Compound & Symmetry & System & Method & Volume [Å³/atom] & experimental value \\
\hline
B₂CN & P-4m2, no. 115 & - & DFT-r2SCAN & 6 & - \\
CaLaSi2H2 & Amm2 & - & DFT-r2SCAN & 17 & - \\
Pd₄Be₃Al & Im-3m, no. 229 & - & DFT-r2SCAN & 12 & - \\
LiMg2In2 & Cmmm & no spin & DFT-r2SCAN & 22 & - \\
Ag₄₄O₁₅ & P-42m, no. 111 & - & DFT-r2SCAN & 17 & - \\
Li₂Ca₂(CO₃)₃ & R32, no. 155 & - & DFT-r2SCAN & 12 & - \\
germanium dioxide & P-3m1, no. 164 & - & r²SCAN+rVV10 & 11 & GeO2 (P42/mnm): volume 9.20 Å³/atom (diffraction) \\
Cs₂SrBeI₆ & Cmc2₁, no. 36 & - & DFT-r2SCAN & 50 & - \\
Ga(NH3)2Cl3 & C2/m & - & r²SCAN+D4 & 12 & - \\
Zr₄Ni₃AuPb₄ & P-43m, no. 215 & - & DFT-r2SCAN & 21 & - \\
Cd₂ZnTe₃ & Imm2, no. 44 & - & r²SCAN+rVV10 & 32 & - \\
potassium tetrachloropalladate(II) & P4/mmm, no. 123 & - & DFT-HSE06 & 30 & volume 28.77 Å³/atom (diffraction) \\
SbC₂H₂I₃ & P4/mmm, no. 123 & - & r²SCAN+rVV10 & 27 & - \\
Ta2Te3 & C2/m & - & optB86b-vdW & 26 & volume 25.83 Å³/atom (diffraction) \\
Li2AgBiSe3 & Cc & - & r²SCAN+rVV10 & 23 & - \\
SrPt₂P₂ & I4/mmm, no. 139 & - & DFT-r2SCAN & 18 & - \\
BaRhBi₃ & I4mm, no. 107 & - & DFT-r2SCAN & 30 & - \\
cobalt oxyhydroxide & R3m, no. 160 & - & DFT-r2SCAN & 8 & CoO(OH) (P63/mmc): volume 7.77 Å³/atom (diffraction) \\
dicesium trisulfide & Cmc2₁, no. 36 & - & r²SCAN+rVV10 & 33 & volume 34.21 Å³/atom (diffraction) \\
BaLuPd2P2 & P63/mmc & - & DFT-r2SCAN & 21 & - \\
SrPt₄Si₄ & I422, no. 97 & - & DFT-r2SCAN & 18 & - \\
Zn2AlPS2 & Imm2 & - & r²SCAN+rVV10 & 20 & - \\
vanadium antimonate & Pnna, no. 52 & - & DFT-r2SCAN & 12 & - \\
LiZnNb3O9 & P3c1 & - & DFT-r2SCAN & 12 & - \\